Computed values

crystal  space group  case  functional  remark  result  expt.
LaRh$_{4}$Ge$_{6}$  I-42m, no. 121  -  r2SCAN meta-GGA  -  theoretical band gap 0.00 eV  -
CsGaS$_{2}$-mC16  C2/c, no. 15  -  r2SCAN meta-GGA  -  volume 31.6 Å³/atom  volume 30.83 Å³/atom (diffraction)
B19 Mg$_{0.5}$Cd$_{0.5}$  -  -  r2SCAN meta-GGA  -  bulk modulus 51 GPa  -
Sc$_{3}$Zn$_{3}$N(111)  Fd-3m, no. 227  -  r2SCAN meta-GGA  -  surface energy 1.52 J/m2  -
SnIrS  P2$_{1}$/c, no. 14  -  r2SCAN meta-GGA  -  formation energy -0.52 eV/atom  -
Pb$_{6}$GeO$_{8}$  P6$_{3}$mc, no. 186  gap: HSE06  the Bethe-Salpeter equation (on r2SCAN's bands)  -  binding energy of the lowest singlet exciton by the Bethe-Salpeter equation 0.361 eV; height of the first bright exciton above the lowest singlet 38 meV; separation of the lowest singlet from the first that isn't dark 38 meV; total oscillator strength of the first bright exciton 0.11 per nm³; best-polarised oscillator strength of the first bright exciton 0.2 per nm³  -
HfTiAl(11-20)  P-3m1, no. 164  -  r2SCAN meta-GGA  on (11−20), with the saddle 0.66 eV below the gas  barrier to splitting gaseous H2O in r2SCAN 0.00 eV  -
ordered Ba$_{0.5}$Sr$_{0.5}$Fe$_{2}$O$_{4}$(0001)  P-31m, no. 162  -  r2SCAN+U  -  ionization energy 3.51 eV  -